[PBE] NbTiCN in R3m: ΔE_f = -1.11 eV atom⁻¹
[PBE] NbTaO₅ in Pmn2₁, (100) facet, 7.7 Å thick film: calculated band gap E_g = 2.48 eV
[PBE+D3(BJ)] SiO2 in C2221, (110) surface, 4.3 Å film (remark: doubtful: it includes the strain energy of another functional's geometry): specific surface energy = 0.64 J/m² [expt.: SiO2 (amorphous): mean surface energy = 0.259 J/m² (296 K, surface in air, HF solution calorimetry)]
[PBE] SnSi7 in P-43m, neutral Si vacancy (next to 3 Si and 1 Sn), 32-atom cell: mean radial shift ⟨Δr⟩ of the defect's first neighbours (negative if inward) = -0.346 Å, maximum change in position of a host atom = 1.242 Å
[WC] WTa in Cmmm, (010) facet, 9.3 Å thick film (remark: doubtful: it includes the strain energy of another functional's geometry): specific surface energy = 2.94 J/m²
[PBE] HgNa₂O₂ in I4/mmm: lattice constant a = 3.468 Å, unit cell dimension c = 13.51 Å, mass density = 5.697 g/cm^3, average distance from each atom to its closest neighbor = 2.150 Å, shortest interatomic distance = 2.011 Å [expt.: a = 3.42, c = 13.32 Å (diffraction)]
[PBE] NiAl₃ in Pm3̄m: bulk modulus = 111 GPa
[PBEsol] VReSi4 in C2/m, (100) surface, 15.3 Å film: average distance from each atom to its closest neighbor = 2.511 Å, slab thickness d between the centres of the outermost atoms = 14.00 Å, shortest interatomic distance = 2.490 Å
[LDA] ZnRuB₄ in Pmm2, V_Ru[0] center, 24 atoms/cell: D(E) averaged from about 0.4 eV below to about 0.4 eV above E_F = 0.356 states/eV per atom
[PBEsol] NiSi2 in Fm-3m, neutral N interstitial, 24-atom cell, Si-rich: formation energy E_f = 1.60 eV
[HSE06] ordered Sr₀.₅Ca₀.₅H₂, (010)-cut slab, ≈14-Å-thick layer with the outermost H substituted by Cl, indices in the ordered crystal's lattice basis: calculated direct band gap = 4.382 eV
[PBEsol] BaCa2F6 in P-3m1, (10-10) surface, 14.0 Å film: ionization energy = 6.76 eV
[PBE] ScYN₂ in C2/m, (010) facet, 8.3 Å thick film: electron affinity (EA) = 2.62 eV
[PBEsol] rutile TiO2 in P42/mnm, (100) surface, 11.5 Å film: ionization energy = 7.65 eV [expt.: TiO2 (P42/mnm): ionisation energy = 8.2 eV ((110) face)]
[LDA] B₂NP in R3m, (112̄0) facet, 5.8 Å thick film: ionization energy = 5.58 eV
[r2SCAN] zircon-type ZrSiO₄, (110) facet, 9.4 Å thick film: average distance from each atom to its closest neighbor = 1.715 Å, slab thickness d between the centres of the outermost atoms = 8.889 Å, shortest interatomic distance = 1.619 Å
[SevenNet-0 (machine-learned potential)] Co₈Nb₃ in C2/m: bulk modulus = 199 GPa
[PBE] AlBN₂ in R3m, (112̄0) facet, 4.3 Å thick film: ionization energy = 4.79 eV
[PBEsol+D3] KRbSn2O3 in R-3m, neutral Rb vacancy, 28-atom cell: calculated widest DOS gap near the Fermi level E_F = 1.027 eV, calculated HOMO-LUMO energy gap ΔE_HL = 0.000 eV
[PBE] CsCl-type AlRh, (110) facet, 10.6 Å thick film: average distance from each atom to its closest neighbor = 2.562 Å, slab thickness d between the centres of the outermost atoms = 8.668 Å, shortest interatomic distance = 2.515 Å
[r2SCAN] ordered Ge₀.₁₂₅Si₀.₈₇₅ in Pm: lattice constant a = 6.364 Å, b = 3.847 Å, unit cell dimension c = 6.662 Å
[PBE] ZrHf₂CN₂ in P3̄m1, (101̄0) facet, 8.4 Å thick film: specific surface energy = 2.66 J/m²
[PBE+D3(BJ)] ZrMoS₄ in P6̄m2, Bi_S center (next to 3 Mo), site fraction 1/16: substitution energy = 1.74 eV
[PBE] rutile-type VF₂, (001) facet, 6.6 Å thick film: highest spin moment of any atom = 2.745 μB
[LDA] 2H-MoTe₂, Bi_Mo center, site fraction 1/8: substitution energy = 3.11 eV
[PBEsol] Si2N2O in Cmc21, neutral H interstitial, 40-atom cell: maximum change in position of a host atom = 0.067 Å
[PBE] gamma-Si₃N₄ in Fd3̄m, Bi_Si center (6-fold site), site fraction 1/12: lattice constant a = 7.979 Å, mean dopant–neighbour distance over the 6 closest atoms = 2.190 Å, change in cell volume per atom = 7.546 %
[PBEsol] ordered LaMg₂.₅Cd₁.₅ in C222: cell volume per atom = 25.4 Å^3/atom
[PBEsol] AlCo₈NbTi₂ in Pmm2, Pt_Co center (site 2 of 4), site fraction 1/16: lattice constant a = 4.688 Å, b = 4.640 Å, unit cell dimension c = 6.616 Å, mean dopant–neighbour distance over the 6 closest atoms = 2.457 Å, change in cell volume per atom = 2.281 %
[PBEsol] SnSi₅ in P3m1 (remark: doubtful: it includes the strain energy of another functional's geometry): ΔE_f = 0.10 eV atom⁻¹
[PBE+D3] ordered Mg₀.₅Zn₀.₅O in P3m1, (112̄0) facet, 4.9 Å thick film: electron affinity (EA) = 3.06 eV
[HSE03] TaLaO₄ in C2/c, Liᵢ[0] center, 24 atoms/cell: calculated widest DOS gap near the Fermi level E_F = 4.560 eV, calculated HOMO-LUMO energy gap ΔE_HL = 0.167 eV, total spin moment per cell = 0.997 μB, highest spin moment of any atom = 0.413 μB